Computed values

We ran DFT (r2SCAN) on Co4NiPt (C2) and found that its average volume per atom is 11.6 Å³ per atom.
We ran DFT (r2SCAN) on hollandite-type KRu4O8 and found that its enthalpy of formation is -1.27 eV atom⁻¹.
When Tl2CdSnSe4 (C2/c, monoclinic) is calculated with a Pourbaix diagram (r²SCAN+rVV10, with tabulated energies of ions and oxides), the worst-case fractional loss of atoms except O and H by dissolution or volatilisation at pH 7 for potentials from −0.7 to 0.7 V is 88 %, the volume of oxygen-bearing solid products relative to the original volume at the maximum Pourbaix decomposition energy (pH 7, −0.7 to 0.7 V) is 0.2 and the largest thermodynamic driving force for aqueous decomposition at pH 7 over the −0.7 to 0.7 V potential window is 0.65 eV atom⁻¹.
When NaBaBi (P63mc, hexagonal) is calculated with DFT (PBE), the calculated band gap is 0.33 eV.